{"compound": "NaBr (sodium bromide)", "space_group": "P4₂/mnm", "method": "HSE06+BSE", "binding energy of the lowest direct exciton [eV]": 1.228, "energy of the lowest bright exciton [eV]": 4.197, "refractive index at 589 nm with excitons": 1.748, "experiment": "NaBr (Fm-3m): refractive index = 1.6412 (at 589.3 nm); NaBr (phase not stated): exciton binding energy = 0.449 eV (single crystal, 85 K, n=1, hydrogenic series fit, exciton series)"}
{"compound": "ZnCu₂GeTe₃Se", "space_group": "P1", "method": "SevenNet-l3i5 (machine-learned potential)", "shear modulus (Hill average) [GPa]": 18.69, "Young's modulus (Hill average) [GPa]": 50.04, "highest zone-centre vibration of the computed cell [cm⁻¹]": 219.0, "energy of mixing from Cu2ZnGeTe4 and Cu2ZnGeSe4 in the I-4 structure [meV/atom]": 7.490, "Poisson's ratio (Hill average)": 0.339, "longitudinal speed of sound in a polycrystal [km/s]": 3.668}